Simulation summary

Calculations on GeSb2Se2Te2 (R-3m) with DFT-LDA yield a volume of 26 Å3/atom.

Calculations on monoclinic Mg3Cd3Se4S2 (Cm) with GGA-PBE yield a volume of 27 Å3/atom.

With PET-OMat-S (machine-learned potential), we obtain for monoclinic Ni3P2Cl2 (C2/m) a volume of 15 Å3/atom.

With GGA-PBE, we obtain for Ga6N2As3Sb (Cm) a volume of 20 Å3/atom.

Calculations on hexagonal CaFCl (P63/mmc) with GGA-PBE yield a volume of 19 Å3/atom. In the lab, CaFCl (P4/nmm) shows a volume of 17.23 Å³/atom (diffraction).

Calculations on orthorhombic PtNiGe (Pmmn) with PET-OMat-S (machine-learned potential) yield a volume of 14 Å3/atom.

With rigid-ion Morse (force field), we obtain for α-cristobalite SiO2 (P41212) a volume of 13 Å3/atom. In the lab, SiO2 (P41212) shows a volume of 14.27 Å³/atom (296 K, diffraction).

Calculations on trigonal MgZn2O3 (P3m1) with GGA-PBE yield a volume of 12 Å3/atom.

Calculations on monoclinic TaSnS4 (P2/m) with rev-vdW-DF2 yield a volume of 22 Å3/atom.

With GGA-PBEsol, we obtain for orthorhombic NbW3Si3Ge (Pmm2) a volume of 15 Å3/atom.

Calculations on tetragonal KLaTi2O6 (I-42m) with GGA-PBE yield a volume of 12 Å3/atom.

Calculations on tetragonal TiAuCu2 (P4/mmm) with PET-OMat-S (machine-learned potential) yield a volume of 15 Å3/atom.

Calculations on InAl2GaO6 (Cm) with GGA-PBE yield a volume of 11 Å3/atom.

With AM05, we obtain for tetragonal TaP4 (P4/mmm) a volume of 16 Å3/atom.

Calculations on tetragonal V2RuFe (P4/mmm) with GGA-PBEsol yield a volume of 12 Å3/atom.

With BLYP, we obtain for tetragonal Li2Zn2AsP (P-4m2) a volume of 18 Å3/atom.

Calculations on cubic Cs2NaAlH6 (Fm-3m) with GGA-PBEsol yield a volume of 15 Å3/atom.

Calculations on rhombohedral Bi2Te2Se (R-3m) with PBE+D3(BJ) yield a volume of 32 Å3/atom.

With PET-MAD-S 1.6 (machine-learned potential), we obtain for rhombohedral NaYF4 (R-3m) a volume of 14 Å3/atom.

Calculations on TiTaGe2Si2 (F222) with r2SCAN meta-GGA yield a volume of 15 Å3/atom.

Calculations on trigonal GaAl2PAs2 (P3m1) with GGA-PBEsol yield a volume of 22 Å3/atom.

Calculations on Tl2SrPbI6 (C2/m) with AM05 yield a volume of 41 Å3/atom.

Calculations on pseudobrookite Fe2TiO5 with MACE-MPA-0 (machine-learned potential) (remark: not the ground state) yield a volume of 12 Å3/atom. Experiment gives it a volume of 11.32 Å³/atom (diffraction).

With GGA-PBEsol, we obtain for monoclinic SnSiGe2O8 (P2) a volume of 9 Å3/atom.

With PET-OMat-S (machine-learned potential), we obtain for Nb2C (P-3m1) a volume of 14 Å3/atom.

Calculations on WPdSi (Pnma) with PET-MAD-S 1.6 (machine-learned potential) (remark: doubtful: it relaxed to a cell whose proportions differ from the given one's by over 8%) yield a volume of 15 Å3/atom.

With MACE-MPA-0 (machine-learned potential), we obtain for RbSmS2 (R-3m) a volume of 29 Å3/atom. Experiment gives it a volume of 28.34 Å³/atom (293 K, diffraction).

With r2SCAN meta-GGA, we obtain for Y2ScIn3N6 (Pm) a volume of 15 Å3/atom.

With SevenNet-0 (machine-learned potential), we obtain for rhombohedral Ru3HgC (R-3m) a volume of 14 Å3/atom.

Calculations on ZrTiN2 (R-3m) with PET-MAD-S 1.6 (machine-learned potential) yield a volume of 11 Å3/atom.

With GGA-PBE, we obtain for CdTiO3 (R3c) a volume of 12 Å3/atom. Experimentally, CdTiO3 (Pna21) has a volume of 11.03 Å³/atom (diffraction).

With SevenNet-l3i5 (machine-learned potential), we obtain for monoclinic Cs2AlGaS4 (C2) a volume of 33 Å3/atom.